DFT results

Calculations on BaCaAl8 (Cmmm) with r2SCAN yield a density of states within about 0.2 eV of the Fermi level of 0.234 states/eV per atom.
With PET-OMat-S (machine-learned potential), we obtain for Al₅Cu₃Pt₂ (P4/mmm, tetragonal) an elastic constant C44 of 72.96 GPa.
With PBE, we obtain for HfO₆SnSrZr (R3m, rhombohedral) (remark: without LO-TO splitting) a top optical phonon of 800 cm⁻¹.
With HSE06@PBE, we obtain for MoRe₂Se₄ (P1, triclinic) a calculated smallest direct gap of 1.835 eV.
Calculations on ordered In₀.₇₅Ga₀.₂₅P (R3m, rhombohedral) (-1.6% equibiaxial strain in (0001)) with PBEsol yield a volume of 23.5 Å³ per atom.
Calculations on Bi₂Na (Fd3̄m, cubic) with PET-OMat-S (machine-learned potential) (remark: without LO-TO splitting) yield a top optical phonon of 82 cm⁻¹.
With PBE+U, we obtain for GdO₈RbW₂ (C2/c, monoclinic) a volume of 14.3 Å³ per atom. When it is measured, the volume is 13.53 Å³/atom (293 K, diffraction).
With GW (G0W0@PBE), we obtain for Ga₂InP₃ (P3m1, trigonal) a calculated band gap of 1.75 eV.
With PBEsol, we obtain for PbFCl-type BrCaF (P4/nmm, tetragonal) an energy of formation of -3.10 eV per atom.
With PBEsol, we obtain for Si₄TaTi₃ (Pmmm, orthorhombic) (P = 3 GPa) a density of states within about 0.2 eV of the Fermi level of 0.556 states/eV per atom.
Calculations on RbAgCuBr4 (I-4m2) with r2SCAN yield a volume of 34.9 Å³ per atom.
Calculations on Co4NiSi10 (I4/m) with PET-OMat-S (machine-learned potential) yield a volume of 12.8 Å³ per atom.
With optB88-vdW, we obtain for layered lithium niobite (+2% (112̄0) biaxial strain, out-of-plane dimension fixed) a mean electron mass of 1.46 electron masses.
With PBEsol, we obtain for GaN₂Y (P3m1, trigonal) a bulk modulus of 129 GPa.
With WC, we obtain for a two-dimensional crystal of SSeZr (+1.5% in-plane biaxial strain) (remark: doubtful) an ionization potential of 5.87 eV.
With PBE, we obtain for A7 antimony (uniaxially strained by -2.25% along [11̄00], zero transverse strain) a lowest optical phonon at the zone centre (negative if imaginary) of 100.0 cm⁻¹.
With LAK, we obtain for Zr3GeO8 (Pmmm) (+3% uniaxial strain along [010], other dimensions held) a hole mass (harmonic mean over directions) of 2.197 m_e, an energy relative to the unstrained cell of 13.01 meV/atom and a uniaxial stress, positive in tension of 11.26 GPa.
With PBEsol, we obtain for Cd₂Te₃Zn (I4̄m2, tetragonal) a hole mass (harmonic mean over directions) of 0.151 m_e.
Calculations on FeRu (Pm3̄m, cubic) with PBEsol yield a density of states within about 0.2 eV of the Fermi level of 1.418 states/eV per atom, a mean Fermi velocity of 3.664 10⁵ m/s, a spin polarisation near the Fermi level of -13.70 % and a largest spin moment on one atom of 2.498 μB.
With HSE06, we obtain for cadmium telluride a calculated band gap of 1.26 eV. In the lab, CdTe (F-43m) shows a band gap of 1.5 eV (zinc blende).
Calculations on HfO₈Ti₂W (Pmm2, orthorhombic) (-0.75% equibiaxial strain in (001)) with LDA yield a density of states within about 0.4 eV of the Fermi level of 0.137 states/eV per atom.
Calculations on Bi₂MgO₆Ti (R3̄, rhombohedral) (+3% equibiaxial strain in (0001)) with B3LYP yield a calculated smallest direct gap of 4.223 eV.
Calculations on NaO₈VW₂ (P2/c, monoclinic) with PBE+U yield a lattice constant a of 10.03 Å, a lattice constant b of 5.805 Å, a lattice constant c of 5.114 Å and a β of the conventional cell of 90.70 °.
Calculations on rutile-type zirconia (P4₂/mnm, tetragonal) with WC yield a calculated band gap of 3.61 eV. Experiment gives ZrO2 (phase not stated) a band gap of 5.8 eV.